Simulation summary

formula & space group & case & observed & functional & remark & result \\
\hline
TaIrRhNi & #47 & on the lattice of HfIrRhNi & - & HSEsol & - & magnetic moment 0.21 μB/atom \\
W$_{4}$S$_{3}$Se$_{5}$ & #156 & +1.2% biaxial strain in the (0001) plane & - & r2SCAN+D3(BJ) & - & strain normal to the (0001) plane -0.463 % \\
Cd$_{3}$Zn$_{2}$Se$_{2}$Te$_{3}$ & #160 & - & - & r²SCAN & - & formation energy -0.61 eV/atom \\
Cd$_{2}$Zn$_{2}$STe$_{3}$ & #156 & - & - & AM05 & - & shear modulus (Hill average) 15.57 GPa; Young's modulus (Hill average) 42.41 GPa; elastic constant C11 68.97 GPa; elastic constant C12 40.18 GPa; elastic constant C13 37.53 GPa \\
MgCd$_{3}$S$_{3}$Se & #156 & - & - & PET-MAD-S 1.6 (machine-learned potential) & - & lowest optical phonon at the zone centre (negative if imaginary) 32.18 cm⁻¹ \\
B3 beryllium telluride & - & -0.75% uniaxial strain along [110] & BeTe (F-43m): highest zone-centre phonon = 461 cm⁻¹ (film, Raman scattering) & PET-OMat-S (machine-learned potential) & without LO-TO splitting & highest zone-center phonon 464 cm-1 \\
Mo2IrRu5Al4 & I4/mmm & - & - & DFT-LDA & doubtful: it includes the strain energy of another functional's geometry & formation energy -0.51 eV/atom \\
Cu$_{2}$Al$_{2}$SSe$_{3}$ & #5 & - & - & rSCAN & - & volume 20.7 Å³/atom \\
Ti$_{4}$ZnInN$_{2}$ & #187 & - & - & BLYP & - & density of states within about 0.2 eV of the Fermi level 0.501 states/eV per atom \\
Ag$_{2}$GeS$_{2}$Te & #36 & - & - & PET-OMat-S (machine-learned potential) & - & elastic Debye temperature 188.2 K \\
AlB$_{2}$N$_{2}$P & #119 & -3% uniaxial strain along [110] & - & GGA-PBEsol & - & calculated band gap 0.72 eV \\
Sc3ZnIn3Si2 & P-62m & - & - & PET-OMAD-S (machine-learned potential) & - & shear modulus (Hill average) 38.60 GPa; Young's modulus (Hill average) 100.1 GPa; elastic constant C11 135.4 GPa; elastic constant C12 67.79 GPa; elastic constant C13 50.17 GPa; elastic constant C33 134.6 GPa \\
MgHgBeS$_{3}$ & #44 & -4.5% biaxial strain in the (001) plane, other dimensions held & - & HSEsol+SOC & without LO-TO splitting & highest zone-center phonon 605 cm-1 \\
GaAlNAs & P3m1 & at 9 GPa & - & PET-OMat-S (machine-learned potential) & - & volume 15.6 Å³/atom \\
Cd2Br3Cl3 & C2 & - & - & HSE & - & calculated band gap 3.91 eV \\
HfNi$_{2}$Si$_{2}$ & #139 & on the lattice of TiNi2Si2 & - & HSE & - & density of states within about 0.2 eV of the Fermi level 0.406 states/eV per atom \\
SrAuSb & #187 & -0.8% uniaxial strain along [11-20] & - & r²SCAN & - & lattice constant c 13.31 Å; density 7.962 g/cm³; mean distance to the nearest neighbour 2.962 Å; shortest distance from Au to its first shell of neighbours 2.710 Å; longest distance from Au to its first shell of neighbours 2.718 Å; mean transverse strain 0.249 % \\
BaVPO$_{6}$ & #149 & - & - & r2SCAN+D3(BJ) & - & formation energy -2.62 eV/atom \\
TlHfS$_{2}$Cl & #11 & +1.5% uniaxial strain along [010] & - & GGA-PBEsol & doubtful & static dielectric constant 24.8 \\
LiI & P63/mmc & - & LiI (Fm-3m): highest zone-centre phonon = 144 cm⁻¹ (film, far-infrared transmission) & DFT-LDA & without LO-TO splitting & highest zone-center phonon 284 cm-1 \\
β″-MgAl$_{3}$ & - & - & - & SCAN & - & density of states within about 0.2 eV of the Fermi level 0.320 states/eV per atom \\
Si3GeSn2 & I-4m2 & - & - & r2SCAN+SOC & - & calculated band gap 0.40 eV \\
AgZnAlSe$_{3}$ & #8 & - & - & r²SCAN & - & formation energy -0.75 eV/atom \\
CdZn2Te3 & Cc & +1.5% biaxial strain in the (001) plane & - & HSE & - & calculated band gap 1.77 eV \\
La2PdCuGe2 & P-6m2 & - & - & r²SCAN & - & resistivity from phonons at 300 K (in the basal plane) 32.88 μΩ cm; resistivity from phonons at 300 K (along c) 594.0 μΩ cm; electron-phonon coupling constant λ 0.348; electrons' mean free path at 300 K 6.276 nm \\
MgHg$_{2}$Zn$_{3}$O$_{6}$ & #156 & - & - & optPBE-vdW & - & volume 14.1 Å³/atom \\
chalcostibite copper antimony disulfide & - & - & volume = 20.69 Å³/atom (diffraction) & SevenNet-0+D3(BJ) (machine-learned potential) & - & volume 19.9 Å³/atom \\
Ni$_{4}$AuAl$_{3}$ & #123 & - & - & GGA-PBEsol & - & lowest optical phonon at the zone centre (negative if imaginary) 87.40 cm⁻¹; resistivity from phonons at 300 K (in the basal plane) 7.153 μΩ cm; resistivity from phonons at 300 K (along c) 10.14 μΩ cm; electron-phonon coupling constant λ 0.252; electrons' mean free path at 300 K 12.77 nm \\
Pt$_{4}$Si$_{3}$Ge & #160 & - & - & GGA-PBEsol & - & formation energy -0.53 eV/atom \\
Cu$_{2}$AgAl$_{3}$O$_{6}$ & #12 & - & - & DFT-LDA & - & formation energy -2.32 eV/atom \\
CoNiGe$_{4}$ & #166 & - & - & MACE-MPA-0 (machine-learned potential) & - & shear modulus (Hill average) 40.85 GPa; Young's modulus (Hill average) 110.4 GPa; elastic constant C11 175.3 GPa; elastic constant C12 96.82 GPa; elastic constant C13 98.20 GPa; elastic constant C33 179.5 GPa \\
NaCl-type magnesium selenide & - & -3% uniaxial strain along [111] & - & GGA-PBEsol & - & static dielectric constant 16.4 \\